Computed values

Formula, Space group, System, Functional, Remark, Enthalpy of formation [eV/atom], experiment
rhombohedral ordered Sn0.5Ge0.5N, "R-3m, No. 166", -, PET-OMat-S (machine-learned potential), -, 0.4, -
rhombohedral CaSbO3, "R-3, No. 148", -, rev-vdW-DF2, -, -2.2, -
rhombohedral Mg2MoInO6, "R3, No. 146", -, LDA, doubtful: it includes the strain energy of another functional's geometry, -2.5, -
PuAl2, Cmmm, -, PET-OMat-S (machine-learned potential), doubtful: it relaxed to a cell whose proportions differ from the given one's by over 8%, -0.4, PuAl2 (Fd-3m): formation enthalpy = -142.3 kJ/mol (solution calorimetry)
monoclinic AgGaSeSO8, "C2/m, No. 12", "100% unlike-species pairs, C2/m ordering", r²SCAN, -, -1.2, -
tetragonal CoPdSi, "P4/nmm, No. 129", -, PBEsol, -, -0.5, -
triclinic C3Se8, "P-1, No. 2", -, PET-OMat-S+D3(BJ) (machine-learned potential), -, 0.4, -
tetragonal CrVNbN3, "I4mm, No. 107", -, LDA, -, -1.1, -
orthorhombic BaSrMg5Ag5, "Pmmm, No. 47", -, BEEF-vdW, doubtful: it includes the strain energy of another functional's geometry, -0.2, -
triclinic C5H4N2O3Se2, "P-1, No. 2", -, HSE06+D3(BJ), -, -0.3, -
Y3Ni2Zn3, P-62m, -, MACE-MPA-0 (machine-learned potential), -, -0.4, -
trigonal Mn3Hg3S4Te2, "P3m1, No. 156", -, MACE-MPA-0 (machine-learned potential), -, -0.3, -
tetragonal MnFe3PtNi3, "P-4m2, No. 115", -, PBEsol, -, -0.1, -
orthorhombic C2Cl4N3Bi, "Cmcm, No. 63", -, r2SCAN+D3(BJ), -, 0.0, -
UPd4Sn, F-43m, -, MACE-MPA-0 (machine-learned potential), -, -0.4, -
tetragonal Zr2Ag, "I4/mmm, No. 139", -, LDA, doubtful: it includes the strain energy of another functional's geometry, -0.1, -
trigonal AgPdAu2In, "P3m1, No. 156", -, PET-OMat-S (machine-learned potential), -, -0.2, -
tetragonal Au3In4Sn, "P4mm, No. 99", -, MACE-MPA-0 (machine-learned potential), doubtful: it relaxed to a cell whose proportions differ from the given one's by over 8%, -0.1, -
monoclinic ordered ZrTe0.75Se1.25, "Pm, No. 6", -, r²SCAN, -, -1.3, -
tetragonal Ag2ZnSiTe4, "I-4, No. 82", -, PBEsol, -, -0.1, -
trigonal Li7Ni2, "P-31m, No. 162", -, MS2, doubtful: it includes the strain energy of another functional's geometry, 0.2, -
trigonal Sr3Ag2Zn2As4, "P-3m1, No. 164", -, PET-OMAD-S (machine-learned potential), -, -0.7, -
orthorhombic Ti2Co7, "Fmmm, No. 69", -, SevenNet-l3i5 (machine-learned potential), -, -0.2, -
A15 Ta3Sn, -, -, SG4, -, -0.1, -